Crystal & Symmetry & System & experiment & Theory & Remark & Result \\
\hline
Fe3NPd & Pm-3m, no. 221 & - & - & r2SCAN & - & min. optical phonon freq. at Γ (imag. as negative) 160.6 1/cm \\
CsHSe & R3m, no. 160 & - & - & r2SCAN & - & min. optical phonon freq. at Γ (imag. as negative) 57.56 1/cm \\
Ag4Au2NbSe8Ta & P-4m2, no. 115 & - & - & PBEsol & - & direction-averaged optical dielectric constant 6.693; polarization-averaged long-wavelength refractive index 2.587 \\
NbRhCu4 & F-43m & at 3 GPa & - & HSE06 & without LO-TO splitting & ω_max(Γ) 390 1/cm \\
Be2Se3Zn & Cc, no. 9 & +1.2% biaxial strain parallel to (001) & - & DD-r²SCANH & - & calculated energy band gap 4.02 eV \\
AuIn3Pd2 & P-3m1, no. 164 & - & - & SevenNet-0 (machine-learned potential) & - & mean atomic volume 19.0 Å³ per atom \\
ordered Mg0.5Zn0.5O & R3m, no. 160 & under an applied pressure of 4 GPa & - & r2SCAN & - & mean atomic volume 11.5 Å³ per atom \\
Ag2SeTe2Ti & Cmc21, no. 36 & - & - & PET-OMat-S (machine-learned potential) & - & bulk modulus 38 GPa \\
YCoNi3Sn & P2/m & - & - & PET-OMat-S (machine-learned potential) & - & isotropic shear modulus μ (Hill approximation) 61.10 GPa; Young's modulus (Voigt–Reuss–Hill average) 159.2 GPa; highest Gamma-point phonon wavenumber of the calculated cell 309.4 1/cm; enthalpy of mixing ΔH_mix from the Cmmm end members YNi4Sn and YCo4Sn 8.712 meV per atom; Poisson's ratio from the Hill-averaged bulk and shear moduli 0.303; longitudinal sound velocity v_l (polycrystalline) 5.176 km/s \\
HfNa2Rb2Te4 & C222, no. 21 & - & - & PBEsol & - & hole conductivity effective mass (directional harmonic mean) 0.831 m0 \\
La2NiRh3 & R-3m, no. 166 & - & - & PBEsol & - & DOS within ~0.4 eV of E_F 0.625 states/eV per atom; isotropic shear modulus μ (Hill approximation) 45.14 GPa; Young's modulus (Voigt–Reuss–Hill average) 122.8 GPa; C11 220.3 GPa; C12 109.8 GPa; C13 105.9 GPa \\
Ga3Hg3I3Se2Te & P31m, no. 157 & - & - & PET-MAD-S 1.6+D3(BJ) (machine-learned potential) & - & enthalpy of formation -0.52 eV per atom \\
CuMg2 & P63/mmc, no. 194 & - & CuMg2 (orthorhombic, Fddd): formation enthalpy = -29.5 kJ/mol (298 K) & r2SCAN & - & enthalpy of formation -0.02 eV per atom \\
BrF2Rb & P63/mmc, no. 194 & [0001]–[1-100] shear strain: +0.75% & - & vdW-DF3-opt2 & - & strain energy E_s -0.010 meV per atom; shear stress -0.017 GPa \\
LuNbO4 & Cmc21, no. 36 & - & - & r²SCAN+rVV10 & - & calculated energy band gap 3.33 eV \\
CuF6Ge & P-1, no. 2 & -0.5% biaxial strain parallel to (001) & - & r²SCAN+rVV10 & - & net magnetization 0.12 μB/atom \\
ordered Ba0.5Sr0.5Te & R3m, no. 160 & - & - & PBEsol+D3(BJ) & doubtful: it includes the strain energy of another functional's geometry & energy difference ΔE with respect to the P4/mmm phase 36.55 meV per atom \\
Nb2ScSi2 & P4/mbm, no. 127 & - & - & PET-MAD-S 1.6 (machine-learned potential) & - & bulk modulus 144 GPa \\
zinc blende BeSe & F-43m, no. 216 & -2.4% biaxial strain parallel to (111) & - & PBEsol & - & mean atomic volume 16.2 Å³ per atom \\
Al2As2InN & Cm, no. 8 & - & - & PBEsol & - & DOS within ~0.2 eV of E_F 0.092 states/eV per atom; isotropic shear modulus μ (Hill approximation) 40.40 GPa; Young's modulus (Voigt–Reuss–Hill average) 104.9 GPa; Poisson's ratio from the Hill-averaged bulk and shear moduli 0.298; theoretical Vickers hardness (H_v, empirical model) 6.101 GPa; longitudinal sound velocity v_l (polycrystalline) 5.410 km/s \\
Br6Li2SbTl & R-3, no. 148 & - & - & optB88-vdW & - & min. optical phonon freq. at Γ (imag. as negative) 31.03 1/cm \\
LaNiCu2 & R-3m & - & - & optB86b-vdW & - & enthalpy of formation -0.16 eV per atom \\
As6GeSn5 & Cm, no. 8 & - & - & r²SCAN+D3(BJ) & - & min. optical phonon freq. at Γ (imag. as negative) 45.66 1/cm \\
NbTi5C3N3 & P4mm & - & - & PBEsol & - & mean atomic volume 9.8 Å³ per atom \\
Cd7S2Se2Te3 & R3m, no. 160 & - & - & PBEsol & - & C44 12.68 GPa; Poisson's ratio from the Hill-averaged bulk and shear moduli 0.361; longitudinal sound velocity v_l (polycrystalline) 3.479 km/s; aggregate shear-wave velocity V_S 1.622 km/s; Debye temperature from elastic constants 175.8 K \\
ordered Hf0.5Zr0.5O & P321, no. 150 & - & - & r2SCAN & - & calculated density 9.898 g/cm³; ⟨d_NN⟩ 2.171 angstrom; a 5.247 angstrom; c-axis length 6.369 angstrom; mean bond length at the Zr site for 3-fold coordination 2.214 angstrom; mean bond length at the Hf site for 3-fold coordination 2.204 angstrom \\
CaS2Se2Zn3 & R3m, no. 160 & - & - & r2SCAN & - & hole conductivity effective mass (directional harmonic mean) 0.667 m0 \\
ordered Hg0.25Cd0.75O & Pmmm, no. 47 & fixed MnCd3O4 cell & - & LDA & - & calculated energy band gap 0.00 eV \\
MoRu3Si4 & R3, no. 146 & - & - & r²SCAN+SOC & - & enthalpy of formation -0.54 eV per atom \\
ordered In0.5Ga0.5N & P3m1, no. 156 & under uniaxial strain of -1% in the [0001] direction & In0.5Ga0.5N (alloy, wurtzite, P63mc): band gap = 1.75 eV (film, 295 K, optical absorption) & GW (G0W0@PBEsol) & - & calculated energy band gap 1.14 eV \\
C3N3Ta2Ti4 & P3m1, no. 156 & - & - & MACE-MPA-0 (machine-learned potential) & - & mean atomic volume 10.2 Å³ per atom \\
ordered CdSe0.6Te0.4 & Immm, no. 71 & - & - & PET-OMat-S (machine-learned potential) & - & enthalpy of formation -0.39 eV per atom \\